Q: What does r2SCAN+rVV10 shifted to the HSE06 gap give for C17H16O2S (P-1)?
A: The onset of direct absorption at 1 per μm is 3.88 eV, the theoretical onset above band gap is 0.01 eV, the onset of direct absorption at 10 per μm is 3.88 eV, the direct absorption at 589 nm is 0.00 per μm and the efficiency of an ideal solar cell 0.5 μm thick by direct absorption is 0.1 %.

Q: What does r2SCAN+rVV10 give for CuC5NH5Cl3 (P-1)?
A: The elastic constant (C11) is 25.4 GPa, the elastic constant (C12) is 19.5 GPa, the elastic constant (C13) is 16.9 GPa, the elastic constant (C22) is 52.4 GPa, the elastic constant (C23) is 32.2 GPa and the elastic constant (C33) is 48.7 GPa.

Q: What does r²SCAN give for Cu3Ag (C2/m)?
A: The mean interband ε2 from 800 to 2500 nm is 5.1.

Task: estimate the r2SCAN+rVV10 result for Na3AsSe3 (P213).
Answer: volume 24.4 Å³/atom

Task: estimate the r2SCAN shifted to the HSE06 gap result for monoclinic GeO2 (P21/c).
Answer: refractive index at long wavelengths 1.93, electronic permittivity 3.74, refractive index at 589 nm 1.96, birefringence at long wavelengths 0.050, birefringence at 589 nm 0.048 and Abbe number 49
When GeO2 (P42/mnm) is measured, the electronic permittivity is 4.1 (in the basal plane). When GeO2 (hexagonal, P3121) is measured, the size of the birefringence is 0.04. When GeO2 (quartz, P3121) is measured, the refractive index is 1.735.

Task: estimate the r²SCAN result for RhCuAuZn (Pmmm).
Answer: plasma frequency 5.27 eV, rms Fermi velocity 5.10 ×10⁵ m/s, resistivity times mean free path 10.5 ×10⁻¹⁶ Ω m², lowest plasma frequency 4.92 eV, highest plasma frequency 5.59 eV and resistivity times mean free path along best axis 10.3 ×10⁻¹⁶ Ω m²

Q: What does r²SCAN give for Mg15Si (P-6m2)?
A: The nearest neighbours (Mg–Si) is 3.05 Å and the nearest neighbours (Mg–Mg) is 3.08 Å.

Q: What does r²SCAN give for K4U3O8(AsO4)2 (P21/c)?
A: The field gradient Vzz (As) is 7.98 ×10²¹ V/m², the field gradient's asymmetry (As) is 0.97, the quadrupole coupling size (As) is 60.0 MHz and the highest NQR line (As) is 34.4 MHz.

Task: estimate the r²SCAN result for LaSc5Ir4 (P4/mmm).
Answer: resistivity times mean free path along worst axis 101 ×10⁻¹⁶ Ω m²

Q: What does r2SCAN+U give for Fe6O5F7 (P1)?
A: The bulk modulus is 146 GPa.

Q: What does r²SCAN give for Sr2Pd6In (C2/m)?
A: The energy of formation is -0.57 eV/atom.

Q: What does HSE give for Ta2PdTe6 (C2/m)?
A: The theoretical band gap with spin-orbit coupling is 0.00 eV.

Task: estimate the r2SCAN+U result for W2O2(PO4)(P2O7) (P-1).
Answer: electrons per atom (filled shells, W 5d) 3.2, band centre from the valence band top (filled shells, W 5d) -5.71 eV, electrons per atom (filled shells, P 3p) 1.0, band centre from the valence band top (filled shells, P 3p) -7.44 eV, electrons per atom (filled shells, O 2p) 4.9 and band centre from the valence band top (filled shells, O 2p) -4.90 eV

Q: What does r²SCAN give for Ca2Au6Si (Fm-3m)?
A: The states at the Fermi level per eV per atom of its element (Ca 3d) is 0.26, the states at the Fermi level per eV per atom of its element (Au 5d) is 0.069 and the states at the Fermi level per eV per atom of its element (Si 3p) is 0.39.

Task: estimate the r2SCAN+rVV10 result for C10H7NS (P-1).
Answer: shear modulus 4.8 GPa, Young's modulus 12.5 GPa, Poisson ratio 0.31, density 1.41 g/cm³, hydrostatic bulk modulus 10.4 GPa and universal anisotropy index 4.3

Task: estimate the r2SCAN+U result for Cu3Co(OH)6Cl2 (P21).
Answer: volume 10.5 Å³/atom